DFT results

Crystal, Symmetry, Case, Functional, Remark, Result, lab value
TiMo₄ (110), I4/m, 15.0 Å thick film, LDA, -, theoretical band gap 0.0 eV, -
Ba₂ZrSnO₆, Fm-3m, "Al_Sn, 1/4 substitution", HSE03, "doubtful: the moment doesn't fit the electron count, so bands are partly filled on this k-mesh", theoretical maximum gap around the Fermi energy 5.361 eV; theoretical E_gap (HOMO-LUMO) 0.000 eV; total magnetization of the cell 0.500 Bohr magnetons; largest single-site spin moment (m_max) 0.061 Bohr magnetons, "undoped BaZr0.5Sn0.5O3 (alloy, Pm-3m): band gap 4.2 eV (UV-vis diffuse reflectance at room temperature)"
Li₄Cd₂SiGeO₈, Pm, "V_Cd⁰ (site 1 of 2), cell size N_atoms = 32", PBEsol, -, mean outward displacement of first-shell atoms from the defect site 0.193 Å; greatest distance moved by any host atom 0.435 Å, -
In₂GaAsP₂ (010), Cc, 18.5 Å thick film, r2SCAN+D3(BJ), -, ionisation energy 5.3 eV, -
ordered W₀.₂₅Mo₀.₇₅ (0001), R-3m, 4.5 Å thick film, PBEsol, -, mean NN distance 2.461 Å; height difference between the highest and lowest nuclei in the film 3.128 Å; minimum nearest-neighbour distance 2.399 Å, -
tetragonal LaC₂ (001), I4/mmm, 9.8 Å thick film, PBEsol, -, mean NN distance 1.708 Å; height difference between the highest and lowest nuclei in the film 7.784 Å; minimum nearest-neighbour distance 1.288 Å, -
GaSe (10-10), P6₃/mmc, 9.9 Å thick film, MACE-MPA-0 (machine-learned potential), -, surface energy 0.2 J m⁻², -
beta-Si₃N₄ (0001), P6₃/m, 5.9 Å thick film, r²SCAN, doubtful: it includes the strain energy of another functional's geometry, surface energy 2.9 J m⁻², "Si3N4 (phase not stated): mean surface energy 1.8 J/m² (powder, clean, not oxidised)"
cubic perovskite KMnF3, Pm-3m, "Al substituting for Mn, 1 in 8", PBEsol, "doubtful: the moment doesn't fit the electron count, so bands are partly filled on this k-mesh", total magnetization of the cell 4.519 Bohr magnetons; largest single-site spin moment (m_max) 4.369 Bohr magnetons, -
zincblende CdS, F-43m, -, HSE06@PBE, -, theoretical band gap 2.1 eV, "band gap 2.42 eV (sphalerite, 298 K)"
Ga₂CO (11-20), R3m, 8.2 Å thick film, WC, doubtful: the gap is so narrow that the bands may be crossed or inverted, theoretical minimum vertical band gap 0.158 eV, -
Ba3Ac, P63/mmc, "neutral Ac vacancy, 24-atom cell, Ba-rich", PET-OMat-S (machine-learned potential), -, defect formation energy 0.6 eV, -
Ba₂Ag₂CS, P-6m2, "As_C, 1/4 substitution", r²SCAN, doubtful, density of states N(E) averaged over approximately EF ± 0.4 eV 0.248 states/eV per atom, -
Na₂LiF₃, P-3m1, "Mn_Li, 1/4 substitution", PBE, -, substitution energy 4.7 eV, -
Nb₂Co₂NiPtSi₄, C222, -, PBE, doubtful: it includes the strain energy of another functional's geometry, ΔHf -0.5 eV per atom, -
Fe₃Co₂Ni, Cmmm, -, MACE-MPA-0 (machine-learned potential), doubtful: it relaxed to a cell whose proportions differ from the given one's by over 8%, modulus of rigidity (Hill average) 80.02 GPa; Hill Young's modulus EH 210.9 GPa; Poisson's ratio (Hill) 0.318; aggregate compressional wave velocity VP 6.063 km/s; transverse wave speed cT in a polycrystalline solid 3.133 km/s; Debye temperature from elastic constants 460.2 K, -
Co₂Al₅ (110), C2/m, 10.4 Å thick film, r²SCAN, -, density of states N(E) averaged over approximately EF ± 0.2 eV 0.541 states/eV per atom, -
α-PbO, -, "two-dimensional structure, 3 layers thick", rev-vdW-DF2, -, energy of cleavage 0.3 J m⁻², -
HfMoN₂ (11-20), P-6m2, 3.6 Å thick film, PBEsol, -, surface energy 1.6 J m⁻², -
Co₂NiGe (110), Fm-3m, 4.0 Å thick film, PBEsol, doubtful, density of states N(E) averaged over approximately EF ± 0.2 eV 1.215 states/eV per atom, -
SnSi2Ge3, I-4m2, "(100) surface, 6.1 Å film, hydrogen-capped", PBE0@PBE, -, electron affinity χ 2.8 eV, -
MnSb, -, "slab model of the (11-20) surface, ~8 Å thick", PBE, -, total magnetic moment per atom 1.6 μB/atom, -
rock-salt HfN, Fm-3m, -, r2SCAN+rVV10, -, theoretical band gap 0.0 eV, "band gap 0 eV (a metal, no gap)"
ordered W₀.₄Mo₀.₆ (100), C2/m, 7.0 Å thick film, PBEsol, -, density of states N(E) averaged over approximately EF ± 0.2 eV 0.870 states/eV per atom, -